Computed values

* calcite-type manganese carbonate: optB86b-vdW spin moment of Mn 4.16 μB [experimental value: ordered moment = 5 μB (calcite, for Mn)]
* Ti4O7 (tetratitanium heptoxide) (space group #2): vdW-DF2 formation energy -3.31 eV/atom [experimental value: formation enthalpy = -3.2078 eV/atom (single crystal, 298.15 K, 3rd law equilibria)]
* β-beryllium iodide: optB88-vdW calculated band gap 3.97 eV
* InI (space group Cmcm): LDA lattice constant a 4.683 Å, lattice constant b 12.263 Å, lattice constant c 4.591 Å [experimental value: a = 4.75, b = 12.76, c = 4.91 Å (diffraction, on the paper's own axes)]
* C-type gadolinium oxide: PBE magnetic moment 0.00 μB/atom
* TiFe (space group Pm-3m): rVV10 magnetic moment 0.00 μB/atom
* CInZr2 MAX phase: rev-vdW-DF2 elastic constant C33 223 GPa, elastic constant C44 75.6 GPa, elastic constant C66 95.8 GPa
* β-potassium sulfate: r2SCAN formation energy -2.05 eV/atom [experimental value: formation enthalpy = -1434 kJ/mol (298 K)]
* NaB15 (space group Imma): r2SCAN0 calculated least direct gap 1.31 eV
* chalcopyrite silver gallium sulfide (space group #122): optB86b-vdW isotropic shear modulus 17.3 GPa, isotropic Young's modulus 47.7 GPa, isotropic Poisson's ratio 0.379, elastic constant C11 86.0 GPa, elastic constant C12 59.0 GPa, elastic constant C13 57.4 GPa [experimental value: shear modulus = 19 GPa, Young's modulus = 52 GPa, Poisson's ratio = 0.37, C11 = 87.9 GPa (tetragonal, single crystal, 298 K), C12 = 56 GPa (average of published measurements), C13 = 59.2 GPa (tetragonal, single crystal, 298 K)]
* FeB-type manganese monoboride: BEEF-vdW magnetic moment 0.97 μB/atom [experimental value: saturation moment per atom = 0.96 μB]
* cotunnite-type strontium hydride, geometry optimized with r2SCAN: AFQMC cohesive energy 2.75 eV per atom [experimental value: cohesive energy = 2.69 eV per atom]
* BiGeRbS4 (space group #14): r2SCAN volume 28.3 Å³/atom [experimental value: volume = 27.41 Å³/atom (153 K, diffraction)]
* CrB-type PtZr: vdW-DF-cx formation energy -1.11 eV/atom [experimental value: formation enthalpy = -190 kJ/mol]
* karrooite (MgTi2O5) (space group Cmcm): PBE+D3 bulk modulus 168 GPa [experimental value: bulk modulus = 165 GPa (karrooite (pseudobrookite type), ordered cations, K' fixed at 4, high-pressure X-ray diffraction)]
* Zn2Mo3O8 (space group P63mc): r2SCAN+D3 formation energy -2.00 eV/atom
* Ba3ClInS4 (space group #140): LAK formation energy -2.14 eV/atom
* InNaO6Te2 (space group #61): vdW-DF2 volume 16.4 Å³/atom [experimental value: volume = 14.96 Å³/atom (298 K, diffraction)]
* BaMn2As2 (barium manganese arsenide) (space group #139), geometry optimized with r2SCAN: G0W0@HSE06 calculated band gap 1.05 eV [experimental value: band gap = 0.86 eV (single crystal, infrared transmission)]
* CaGa2O4 (calcium gallate) (space group #33): LDA (remark: of the electrons alone, at long wavelengths) refractive index 1.89, birefringence 0.0483 [experimental value: CaGa2O4 (phase not stated): refractive index = 1.751 (at 589 nm, least principal value)]
* orthorhombic perovskite calcium zirconate: RPBE volume 13.5 Å³/atom [experimental value: volume = 12.87 Å³/atom (diffraction)]
* scheelite strontium tungstate (space group #88): HSE06, corrected for spin-orbit coupling formation energy -2.68 eV/atom [experimental value: formation enthalpy = -393 kcal/mol (298 K)]
* zinc aluminate spinel: r2SCAN+D4 (remark: the highest polar mode's) TO phonon at Γ 664 cm⁻¹
* GeMg2Se4 (space group #62): revPBE formation energy -0.80 eV/atom